| compound | symmetry | case | lab value | method | remark | result |
|---|---|---|---|---|---|---|
| triclinic Mg3Cd3Se4Te2 | P1, triclinic | - | - | HSE12s | - | computed widest band gap in the vicinity of the Fermi level 1.822 eV; computed energy of the lowest unoccupied state relative to the highest occupied state 1.822 eV |
| tetragonal BaSr2GaO4F | I4/mcm, tetragonal | - | - | BEEF-vdW | - | computed widest band gap in the vicinity of the Fermi level 4.267 eV; computed energy of the lowest unoccupied state relative to the highest occupied state 4.267 eV |
| rhombohedral RbK4CuSb2 | R-3m, rhombohedral | neutral missing rubidium atom, 32-atom cell | - | DD-RSH-CAM | - | computed widest band gap in the vicinity of the Fermi level 1.165 eV; computed energy of the lowest unoccupied state relative to the highest occupied state 0.463 eV; total spin magnetic moment of the cell 1 Bohr magnetons; highest spin moment of any atom 0.094 Bohr magnetons |
| triclinic ordered Ga0.6Al0.4P0.2As0.8 | P1, triclinic | sulfur-for-arsenic substitution (site 4 of 4), 1 in 12 | - | DFT-HSE06 | - | computed widest band gap in the vicinity of the Fermi level 1.886 eV; computed energy of the lowest unoccupied state relative to the highest occupied state 0.000 eV |
| rhombohedral Ca2SbAt | R-3m, rhombohedral | - | - | DFT-HSE06 | - | computed widest band gap in the vicinity of the Fermi level 1.738 eV; computed energy of the lowest unoccupied state relative to the highest occupied state 1.738 eV |
| CuHg2BSe4 | I-4 | Zn substituting for Cu, 1 in 5 | - | DFT-HSE06 | - | computed widest band gap in the vicinity of the Fermi level 0.673 eV; computed energy of the lowest unoccupied state relative to the highest occupied state 0.000 eV |
| monoclinic ordered Ge0.8Si0.2 | Cm, monoclinic | - | Ge0.8Si0.2 (alloy, Fd-3m): band gap = 0.86 eV (single crystal) | PBEsol+D3(BJ) | - | computed widest band gap in the vicinity of the Fermi level 0.402 eV; computed energy of the lowest unoccupied state relative to the highest occupied state 0.402 eV |
| monoclinic SrAuSbTe3 | P21/m, monoclinic | germanium-for-antimony substitution, 1 in 4 | - | DFT-HSE06 | - | computed widest band gap in the vicinity of the Fermi level 0.898 eV; computed energy of the lowest unoccupied state relative to the highest occupied state 0.000 eV |
| rock-salt SnTe | - | ruthenium-for-tin substitution, 1 in 16 | undoped SnTe (Fm-3m): band gap = 0.3 eV (0 K) | HISS | - | computed widest band gap in the vicinity of the Fermi level 0.299 eV; computed energy of the lowest unoccupied state relative to the highest occupied state 0.299 eV |
| triclinic MnI4 | P-1, triclinic | rhenium-for-manganese substitution, 1 in 6 | - | B1WC | doubtful | computed widest band gap in the vicinity of the Fermi level 0.580 eV; computed energy of the lowest unoccupied state relative to the highest occupied state 0.580 eV |
| hexagonal GeI2 | P63mc, hexagonal | lead-for-germanium substitution, 1 in 8 | undoped GeI2 (P-3m1): band gap = 2.59 eV (optical measurement) | B3PW91 | - | computed widest band gap in the vicinity of the Fermi level 2.979 eV; computed energy of the lowest unoccupied state relative to the highest occupied state 2.979 eV |
| kesterite-type MgCu2SnSe4 | - | arsenic-for-selenium substitution, 1 in 16 | - | r²SCAN+D3(BJ)-ATM | - | computed widest band gap in the vicinity of the Fermi level 0.222 eV; computed energy of the lowest unoccupied state relative to the highest occupied state 0.000 eV |